Simulation summary

At the r2SCAN+D3(BJ) level, tellurium substituting for iodine (next to 1 Ca and 2 Cd) in CaCdI4 [C2/m, No. 12] (1 in 24) shows a lattice constant a of 15.80 angstrom, a b-axis length of 4.364 angstrom, a unit-cell edge length c of 7.623 angstrom, a mean dopant–neighbour distance over the 3 closest atoms of 2.977 angstrom and a change in average atomic volume of 0.114 %.

At the r2SCAN meta-GGA level, Se substituting for N in Al6C3N2 [R-3m] (1 in 8) shows a lattice constant a of 3.297 angstrom, a unit-cell edge length c of 40.68 angstrom, a mean dopant–neighbour distance over the 4 closest atoms of 2.318 angstrom and a change in average atomic volume of 3.554 %.

According to r2SCAN meta-GGA, Hg substituting for Zn (site 2 of 5) in Cd2Zn5Te7 [P1] (1 in 10) has a lattice constant a of 4.425 angstrom, a b-axis length of 7.671 angstrom, a unit-cell edge length c of 13.34 angstrom, a mean dopant–neighbour distance over the 4 closest atoms of 2.824 angstrom and a change in average atomic volume of 1.594 %.

At the r2SCAN meta-GGA level, magnesium substituting for tantalum in tantalum tetratelluride [C2/c, No. 15] (1 in 6) shows a lattice constant a of 9.377 angstrom, a b-axis length of 9.362 angstrom, a unit-cell edge length c of 7.082 angstrom, a mean dopant–neighbour distance over the 8 closest atoms of 2.964 angstrom and a change in average atomic volume of 2.407 %.

In experiments on La2Ti2SiO9 (C2/m), a = 17.029, b = 5.742, c = 7.631 Å (diffraction structure determination, on the paper's own axes). According to DFT (PBEsol), La2Ti2SiO9 [C2/m, No. 12] has a lattice constant a of 16.95 angstrom, a b-axis length of 5.720 angstrom, a unit-cell edge length c of 7.604 angstrom and a β angle of the conventional unit cell of 111.1 degrees.

At the DFT (PBEsol) level, silicon substituting for antimony in La5Ni2Sb [Fmmm, No. 69] (1 in 4) shows a lattice constant a of 11.20 angstrom, a b-axis length of 11.21 angstrom, a unit-cell edge length c of 13.42 angstrom, a mean dopant–neighbour distance over the 10 closest atoms of 3.241 angstrom and a change in average atomic volume of -1.615 %.

According to r2SCAN meta-GGA, tellurium substituting for selenium (6-fold site) in Ba3MgY3Se8 [R-3m, No. 166] (1 in 16) has a lattice constant a of 8.427 angstrom, a unit-cell edge length c of 22.53 angstrom, a mean dopant–neighbour distance over the 6 closest atoms of 3.161 angstrom and a change in average atomic volume of 1.660 %.

According to r2SCAN meta-GGA, copper substituting for molybdenum in MoIr3 [P63/mmc, No. 194] (1 in 6) has a lattice constant a of 5.483 angstrom, a unit-cell edge length c of 4.389 angstrom, a mean dopant–neighbour distance over the 12 closest atoms of 2.736 angstrom and a change in average atomic volume of -0.683 %.

According to HSE06 hybrid DFT, strontium indate [Fd-3m, No. 227] has a lattice constant a of 9.452 angstrom, a crystal density of 5.998 g cm⁻³, an average nearest-neighbor distance ⟨d_NN⟩ of 2.225 angstrom and an average distance from In to its 6 nearest neighbors of 2.205 angstrom.

According to r2SCAN meta-GGA, Sn2Si5Ge7 [I-4m2] has a lattice constant a of 4.027 angstrom and a unit-cell edge length c of 40.12 angstrom.

At the r2SCAN meta-GGA level, manganese substituting for vanadium in Ti3VC2 [P63/mmc, No. 194] (1 in 8) (remark: doubtful) shows a lattice constant a of 3.033 angstrom, a unit-cell edge length c of 19.03 angstrom, a mean dopant–neighbour distance over the 12 closest atoms of 2.973 angstrom and a change in average atomic volume of 2.397 %.

According to r2SCAN meta-GGA, SrPd2Al [Pmmn, No. 59] has a lattice constant a of 4.299 angstrom, a b-axis length of 6.922 angstrom, a unit-cell edge length c of 5.957 angstrom, a crystal density of 6.135 g cm⁻³, an average nearest-neighbor distance ⟨d_NN⟩ of 2.722 angstrom and a shortest interatomic distance of 2.547 angstrom.

According to r2SCAN meta-GGA, iridium substituting for cobalt (next to 5 Si and 3 V) in VCo2Si3 [R3m, No. 160] (1 in 8) has a lattice constant a of 3.797 angstrom, a unit-cell edge length c of 19.00 angstrom, a mean dopant–neighbour distance over the 8 closest atoms of 2.433 angstrom and a change in average atomic volume of 2.572 %.

According to r2SCAN meta-GGA, phosphorus substituting for antimony in GaAl5As5Sb [P3m1, No. 156] (1 in 4) has a lattice constant a of 4.053 angstrom, a unit-cell edge length c of 19.83 angstrom, a mean dopant–neighbour distance over the 4 closest atoms of 2.388 angstrom and a change in average atomic volume of -1.568 %.

According to r2SCAN meta-GGA, Si3CGe2 [P3m1] has a lattice constant a of 3.655 angstrom, a unit-cell edge length c of 9.059 angstrom, a crystal density of 3.827 g cm⁻³, an average nearest-neighbor distance ⟨d_NN⟩ of 2.150 angstrom and a shortest interatomic distance of 1.903 angstrom.

At the r2SCAN meta-GGA level, carbon substituting for nitrogen (next to 2 Ga and 2 In) in InGa3N4 [Pmm2, No. 25] (1 in 16) shows a lattice constant a of 3.235 angstrom, a b-axis length of 6.593 angstrom, a unit-cell edge length c of 4.652 angstrom, a mean dopant–neighbour distance over the 4 closest atoms of 2.077 angstrom and a change in average atomic volume of 0.609 %.